MACE-MPA-0 (machine-learned potential) gives BaCaMg₄P₄ [P2/m] (+1% biaxial strain in the (100) plane) an energy difference ΔE with respect to the unstrained lattice of 1.836 meV atom⁻¹ and a mean in-plane stress σ_∥ (positive = tensile) of 1.242 GPa.
GFN1-xTB (tight binding) gives B1 PbTe (at 3 GPa) a mean atomic volume of 29.3 Å³/atom. Measurements on PbTe (Fm-3m) at ambient pressure find a volume of 33.60 Å³/atom (diffraction).
mBJ predicts that HNaO [Pbcm] (+1.5% biaxial strain in the (010) plane, other dimensions held) has a calculated minimum direct energy gap of 6.730 eV.
DFT-LDA predicts that As₂Mn₂Sr [P3̄m1] (remark: not the ground state) has a magnetic moment per atom of 0.73 μB/atom.
PET-OMat-S+D3(BJ) (machine-learned potential) predicts that SrLaGaO4 [I4mm] (-1.5% biaxial strain in the (110) plane) has a mean atomic volume of 13.2 Å³/atom.
rSCAN predicts that MoTa [Pm3̄m] (+5.4% shear strain between [001] and [110]) has a calculated E_g of 0.00 eV.
r2SCAN meta-GGA predicts that Ga₂InP₃ [P6₃mc] has a mean atomic volume of 22.0 Å³/atom.
DFT-LDA predicts that W has an elastic stiffness constant C44 of 156.6 GPa, an isotropic Poisson ratio (VRH) of 0.295, a polycrystalline longitudinal elastic wave velocity v_l of 5.354 km s⁻¹, a S-wave velocity of the polycrystalline material of 2.885 km s⁻¹ and a Debye temperature (elastic) of 385.4 K. When it is measured, the C44 is 151 GPa (bcc, single crystal, 298 K), the Poisson's ratio is 0.288 (bcc alpha-W, surface Brillouin spectroscopy), the longitudinal speed of sound is 5.41 km/s (bulk (plate) velocity, drawn), the transverse speed of sound is 2.86 km/s (298 K) and the Debye temperature is 400 K (low-temperature value).
RPBE predicts that Zr4CN3 [Cmmm] has a mean density of states in a window of roughly ±0.2 eV centred on E_F of 0.289 states/eV per atom.
DFT (PBEsol) gives MgO₂Zn [R3m] a ρ of 4.260 g/cm³ and a mean nearest-neighbor separation of 1.969 Å.
DFT (PBEsol) gives O₂Ti [Pca2₁] (on the lattice of ZrO2) a calculated E_g of 1.99 eV. As measured, unstrained O2Ti (phase not stated) has a band gap of 3.1 eV (approximate).
DFT (PBEsol) gives BrCdHO [P6₃mc] (on the lattice of HCdOCl) a calculated minimum direct energy gap of 1.659 eV.